Task: estimate the SevenNet-0 (machine-learned potential) result for Sc$_{5}$GaN$_{6}$ (space group C2/m, monoclinic).
Answer: cell volume per atom 11.2 A^3/atom

Q: What does DFT (PBE) give for In3GaSe4 (space group I-42m)?
A: The cell volume per atom is 28.7 A^3/atom.

Task: estimate the PET-MAD-S 1.6 (machine-learned potential) result for Ta$_{3}$WMo$_{4}$N$_{4}$ (space group P4mm, tetragonal) ((001) biaxial strain, ε = -1.5%).
Answer: cell volume per atom 12.0 A^3/atom

Task: estimate the DFT (PBEsol) result for Co2MoAl (space group Fm-3m).
Answer: cell volume per atom 12.3 A^3/atom

Task: estimate the DFT-LDA result for chalcopyrite MgSiAs$_{2}$.
Answer: cell volume per atom 22.9 A^3/atom

Q: What does EAM (force field) give for FeCoNi (space group Amm2, orthorhombic) ((001) biaxial strain, ε = +3%) (remark: doubtful)?
A: The cell volume per atom is 11.3 A^3/atom.

Q: What does DFT (PBE) give for CaF2-type NiSi$_{2}$ (pressure: 3 GPa)?
A: The cell volume per atom is 13.2 A^3/atom.
In the lab, NiSi2 (Fm-3m) at ambient pressure shows a volume of 13.17 Å³/atom (diffraction).

Q: What does DFT (PBEsol) give for ZrNb$_{4}$TaN$_{6}$ (space group P3m1, trigonal)?
A: The cell volume per atom is 10.7 A^3/atom.

Q: What does PBEsol+D3(BJ) give for ordered RbCaAs$_{0.5}$Sb$_{0.5}$ (space group P4mm, tetragonal) ((001) biaxial strain, ε = +1.5%)?
A: The cell volume per atom is 35.3 A^3/atom.

Task: estimate the PET-OMAD-S (machine-learned potential) result for beta′-TaRu ((110) biaxial strain, ε = +1%).
Answer: cell volume per atom 15.6 A^3/atom
In the lab, unstrained TaRu (P4/mmm) shows a volume of 15.37 Å³/atom (diffraction).

Task: estimate the DFT (PBE) result for Ge.
Answer: cell volume per atom 23.8 A^3/atom
Experiment gives Ge (Fd-3m) a volume of 22.64 Å³/atom (298 K, diffraction).

Task: estimate the AM05 result for CuF (space group P6$_{3}$mc, hexagonal).
Answer: cell volume per atom 11.4 A^3/atom

Task: estimate the DFT-LDA result for TiWCN (space group P3m1, trigonal) (uniaxial strain ∥ [0001]: -3%).
Answer: cell volume per atom 9.7 A^3/atom

Task: estimate the SevenNet-0+D3(BJ) (machine-learned potential) result for ordered Ga$_{0.75}$Al$_{0.25}$N (space group P$\bar{4}$3m, cubic) (uniaxial strain ∥ [111]: +0.5%).
Answer: cell volume per atom 11.3 A^3/atom

Q: What does DFT (PBEsol) give for PbTi$_{2}$SnO$_{6}$ (space group P4/mmm, tetragonal)?
A: The cell volume per atom is 12.0 A^3/atom.

Task: estimate the r2SCAN meta-GGA result for SiS$_{2}$ (space group Pa$\bar{3}$, cubic).
Answer: cell volume per atom 15.6 A^3/atom
Measurements on SiS2 (I-42d) find a volume of 21.34 Å³/atom (diffraction).

Task: estimate the DFT (PBE) result for WSe$_{3}$ (space group Pm$\bar{3}$m, cubic).
Answer: cell volume per atom 30.3 A^3/atom

Task: estimate the PBE+D3(BJ) result for Hf2ZrS6 (space group C2/m) (+1.5% biaxial strain in the (001) plane).
Answer: cell volume per atom 22.1 A^3/atom

Q: What does PET-OMAD-S (machine-learned potential) give for Cd$_{3}$Hg$_{3}$S$_{5}$Se (space group P3m1, trigonal)?
A: The cell volume per atom is 25.6 A^3/atom.

Task: estimate the DFT (PBEsol) result for ZrTi$_{6}$N$_{7}$ (space group C2/m, monoclinic) ((001) biaxial strain, ε = +0.75%).
Answer: cell volume per atom 9.8 A^3/atom

Q: What does DFT (PBEsol) give for Co$_{4}$C$_{2}$AsCl (space group P$\bar{6}$m2, hexagonal) (pressure: 4 GPa)?
A: The cell volume per atom is 10.4 A^3/atom.

Task: estimate the PET-MAD-S 1.6 (machine-learned potential) result for BaSb2O6 (space group P-31m) (-1.2% biaxial strain in the (11-20) plane).
Answer: cell volume per atom 15.7 A^3/atom
Experiment gives unstrained BaSb2O6 (P-31m) a volume of 15.59 Å³/atom (294 K, diffraction).

Q: What does MACE-MPA-0+D3(BJ) (machine-learned potential) give for Mg$_{2}$ZrSiO$_{6}$ (space group Pmm2, orthorhombic)?
A: The cell volume per atom is 12.1 A^3/atom.

Task: estimate the PET-OMAD-S (machine-learned potential) result for Mg$_{2}$Pd$_{3}$O$_{8}$ (space group P6$_{3}$mc, hexagonal).
Answer: cell volume per atom 11.1 A^3/atom